| compound | symmetry | system | theory | mean atomic volume [Å³ per atom] | experiment |
|---|---|---|---|---|---|
| monoclinic Au10SnBi | C2 | -0.8% uniaxial strain along [100] | DFT-PBE | 19.4 | - |
| CdZnSiO4 | Pmc21 | at 4 GPa | SevenNet-0 (machine-learned potential) | 10.1 | - |
| In3B3N5As | Cm | - | DFT-PBEsol | 12.9 | - |
| tetragonal SnBi2Te4 | I-4m2 | - | DFT-PBE | 35.9 | - |
| monoclinic Sn3GeSi2N8 | Pm | -2.25% biaxial strain in the (001) plane | DFT-PBE | 13.6 | - |
| Zr2VC | P63/mmc | - | DFT-PBEsol | 15.9 | - |
| zinc-blende SiGe | - | at 1 GPa | DFT (LDA) | 20.5 | - |
| LuAgTa4O12 | P-1 | - | PET-MAD-S 1.6 (machine-learned potential) | 13.5 | - |
| cubic Cs2NaAlCl6 | Fm-3m | - | vdW-DF2 | 28.8 | - |
| monoclinic HfTa2C3 | C2/m | - | PET-OMat-S (machine-learned potential) | 11.6 | - |
| Pb2ZrNbO6 | Pmm2 | - | DFT-PBEsol | 13.9 | - |
| hexagonal-diamond Ge | P63/mmc | +3.6% biaxial strain in the (0001) plane | rev-vdW-DF2 | 25.4 | unstrained Ge (Fd-3m): volume 22.63 Å³/atom (298 K, diffraction) |
| SnSbF | P-6m2 | - | optB88-vdW | 22.1 | - |
| InGaS2 | P63mc | - | optB88-vdW | 24.7 | - |
| monoclinic Ga3AlN2P2 | Cm | - | DFT (LDA) | 15.0 | - |
| ZrWS4 | Pc | - | GFN1-xTB (tight binding) | 19.3 | - |
| SnSi3O8 | C2 | - | rigid-ion Morse (force field) | 14.8 | - |
| monoclinic CoFe3B4 | Pm | -1.2% biaxial strain in the (010) plane | DFT-PBE | 7.8 | - |
| Ta | Fm-3m | - | rev-vdW-DF2 | 18.5 | Ta (P-421m): volume 18.41 Å³/atom (diffraction) |
| Mn3Sn | P63/mmc | no spin | DFT-PBE | 13.7 | - |
| Fe5Ir7B3 | Pmma | - | DFT-PBE | 12.3 | - |
| monoclinic GaNbP2I2 | P2/m | - | PBE+D3(BJ) | 24.0 | - |
| monoclinic Nb3AsP2 | Cc | - | PET-OMat-S (machine-learned potential) | 16.7 | - |
| monoclinic In3AsSb2 | Cc | P1 order with 56% unlike pairs | SevenNet-l3i5 (machine-learned potential) | 34.2 | - |